## Hf2GeSiO8 in I-4, neutral Hf vacancy (site 1 of 2), 24-atom cell
PBE results
average outward displacement of the defect's nearest neighbors: 0.141 Å
maximum atomic displacement in the host lattice: 0.287 Å

## aluminum orthotantalate in Cmc21
r²SCAN results
unit-cell edge length a: 3.600 Å
lattice constant b: 16.00 Å
unit cell dimension c: 4.941 Å
mass density: 6.345 g cm⁻³
⟨dNN⟩: 1.833 Å
mean bond length at the Ta site for 5-fold coordination: 1.943 Å
observed: AlTaO4 (alumotantite, Pbcn): density = 7.47 g/cm³

## Sn2Si3C4Ge in Cm
AM05 results
remark: doubtful
average DOS within approximately ±0.4 eV of the Fermi level: 0.168 states/eV per atom

## In2Al3P5 in Cm, neutral In-on-Al antisite (site 1 of 2), 30-atom cell, from the pure elements
PET-OMat-S (machine-learned potential) results
formation enthalpy: 0.84 eV

## MnFeIn4O8 in F-43m
PBEsol results
remark: not the ground state
heat of formation: -1.43 eV per atom

## AlBN2 in R3m
PBEsol results
heat of formation: -1.01 eV per atom

## epsilon-tungsten hemicarbide, S_{C} center (site 2 of 2), 1 in 9
PBEsol results
average DOS within approximately ±0.4 eV of the Fermi level: 0.580 states/eV per atom

## Cu2InGaO4 in P-3m1
PBE results
remark: doubtful
static relative permittivity: 10.4

## (100)-oriented TiMoCo2Si2 surface in Pmn21, 5.4 Å film
r²SCAN results
remark: doubtful: it includes the strain energy of another functional's geometry
surface energy: 3.10 J m⁻²

## (111)-oriented L12 Zr3Al surface, 5.1 Å film
PBE results
surface energy: 1.67 J m⁻²

## AlGa3As4 in Pm-3m, neutral Al_{Ga} center, 32-atom cell
PBE results
average DOS within approximately ±0.4 eV of the Fermi level: 0.498 states/eV per atom

## GeBi2Sb2Te7 in P3m1, neutral Te_{Bi} center (site 2 of 2), 36-atom cell, from the pure elements
r²SCAN results
remark: doubtful: it includes the strain energy of another functional's geometry
formation enthalpy: 1.51 eV

## NiPO3 in C2/m, two-dimensional structure, 1 layer
LDA results
remark: not the ground state
electron affinity: 6.93 eV

## (11-20)-oriented Mg2AsI surface in R3m, 4.5 Å film
PBE results
calculated direct gap Eg,dir: 2.143 eV

## HfVB4 in Immm
AM05 results
remark: doubtful: it includes the strain energy of another functional's geometry
heat of formation: -0.86 eV per atom

## zinc germanium diphosphide in P-4m2, Si_{P} center, 1 in 16
PET-MAD-S 1.6 (machine-learned potential) results
energy of substitution: 1.23 eV

## (11-20)-oriented GaAl3N4 surface in P3m1, 6.3 Å film
HSE06@PBE results
electron affinity: 3.04 eV

## Mg2Zn2Si4P3N5 in P1
SevenNet-l3i5 (machine-learned potential) results
V/N: 13.9 A^3/atom

## SnSi3C4 in P3m1, Sc_{Sn} center, under +1.5% of biaxial strain in the (0001) plane (on the ordered crystal's own axes), 1 in 4
PBE0 results
calculated width of the largest electronic gap close to EF: 2.127 eV
calculated ε(lowest unoccupied) − ε(highest occupied): 0.000 eV
total magnetic moment per cell: 1 μ_B
maximum site-projected spin moment: 0.135 μ_B

## (110)-oriented C11b tungsten silicide surface, 9.1 Å film
PBE results
remark: doubtful: it includes the strain energy of another functional's geometry
surface energy: 2.24 J m⁻²

## (001)-oriented PdCu3As2 surface in P-4m2, 11.8 Å film
LDA results
calculated bandgap energy: 0.00 eV

## (11-20)-oriented In2PSb surface in R3m, 6.7 Å film
PET-OMat-S (machine-learned potential) results
surface energy: 0.40 J m⁻²

## VSnSe4, sheet
PBEsol results
work function: 5.42 eV

## boron nitride in Fmm2, two-dimensional structure, 3 layers
r2SCAN+rVV10 results
electron affinity: 1.61 eV
observed: BN (cubic, F-43m): electron affinity = -0.3 eV

## Ag9In2Sn in P2/m, neutral Sn_{i} center, 24-atom cell, from the pure elements
PBEsol results
formation enthalpy: 2.63 eV

## β-GaSe in P63/mmc, sheet, 1 layer
GLLB-SC results
calculated bandgap energy: 3.32 eV
observed: GaSe (P63/mmc): band gap = 2.3 eV (film, 3 layers, 77 K, scanning tunnelling spectroscopy)

## HfZr5N8 in R-3m
PET-MAD-S 1.6 (machine-learned potential) results
V/N: 13.5 A^3/atom

## (110)-oriented elemental iron surface in Fm-3m, 7.2 Å film
WC results
remark: doubtful
calculated bandgap energy: 0.00 eV
observed: bulk Fe (Im-3m): band gap = 0 eV (a metal, no gap)

## WSSe in P-3m1, two-dimensional structure, 3 layers
HSE06@PBE results
calculated bandgap energy: 1.38 eV
observed: WSSe (P3m1): optical gap = 1.89 eV (film, 1 layer, 4 K, reflectance contrast and photoluminescence)

## IrCo2Ag in Pmmm
PBEsol results
remark: without LO-TO splitting
maximum zone-center phonon frequency (no LO-TO splitting): 230 cm-1

## D019 yttrium trialuminide in P63/mmc
PBEsol results
unit-cell edge length a: 6.230 Å
unit cell dimension c: 4.565 Å
observed: a = 6.276, c = 4.582 Å

## Ga3AlN3P in Cm, (010) surface, 8.3 Å film
PBEsol results
surface energy: 0.89 J m⁻²